PBEsol gives tetragonal Ni3Pt3Fe2 [No. 99] a D(E) averaged from about 0.4 eV below to about 0.4 eV above E_F of 0.986 states/eV per atom, a DOS spin polarization near E_F of -47.83 % and a largest atomic spin magnetic moment of 3.026 Bohr magnetons. PBE gives the (11-20) rhombohedral ordered Cd0.5Zn0.5O surface [No. 160] (5.1 Å slab) a valence band maximum below the vacuum level of 5.69 eV. PBEsol predicts that hexagonal close-packed aluminium has a D(E) averaged from about 0.2 eV below to about 0.2 eV above E_F of 0.410 states/eV per atom and an average v_F of 15.03 10⁵ m/s. HSE06@PBE gives an atomically thin sheet of Si4H (F-terminated in place of the outermost H) an electron affinity of 5.45 eV. As measured, LaGaO3 (R-3c) has a volume of 11.91 Å³/atom (diffraction). PBE gives rhombohedral lanthanum gallium oxide [No. 167] a volume per atom of 12.2 Å^3/atom. PBEsol predicts that orthorhombic GeSc2Se2Te2 [No. 44] has a lattice parameter a of 5.602 Å, a lattice parameter b of 5.690 Å, a unit-cell edge length c of 11.14 Å, a density ρ of 5.385 g/cm³, a mean NN distance of 2.693 Å and a shortest interatomic distance of 2.605 Å. HSE06@PBE gives the (11-20) trigonal Zn4SSe2Te surface [No. 156] (8.0 Å slab) a calculated minimum direct band gap of 2.854 eV. PBE predicts that the (010) monoclinic AlGaAsSb surface [No. 8] (6.3 Å slab) has an electron affinity of 4.48 eV. PET-OMat-S (machine-learned potential) predicts that monoclinic Fe3OsB4 [No. 6] has a volume per atom of 8.6 Å^3/atom. MACE-MPA-0 (machine-learned potential) gives HfNbCrN3 [P3m1] (remark: without LO-TO splitting) a highest phonon wavenumber at q = 0 (without LO–TO splitting) of 503 cm^-1. r2SCAN predicts that Br_S (site 3 of 3) in monoclinic digallium trisulfide [No. 9] (site fraction 1/18) has a substitution energy of 1.34 eV. HSE06@PBE predicts that monoclinic ZrSiN2O [No. 9] has a calculated electronic band gap of 4.85 eV. PET-MAD-S 1.6 (machine-learned potential) gives the (11-20) surface of delafossite CuInO2 [R-3m] (6.6 Å film) a surface formation energy of 1.05 J/m^2. Experiment gives Y (P63/mmc) a work function of 3.1 eV (photoelectric measurement). LDA predicts that the (0001) hcp yttrium surface [No. 194] (11.1 Å slab) has a workfunction of 2.72 eV. LDA gives tetragonal ordered CdSe0.5S0.5 [No. 115] a G_VRH of 17.27 GPa, a Hill Young's modulus E_H of 47.28 GPa and a ΔH_mix relative to CdS (F-43m) and CdSe (F-43m) of 5.090 meV per atom. LDA gives Zn_Cu in tetragonal Al4CuTi [No. 139] (site fraction 1/4) (remark: doubtful) a D(E) averaged from about 0.4 eV below to about 0.4 eV above E_F of 0.704 states/eV per atom.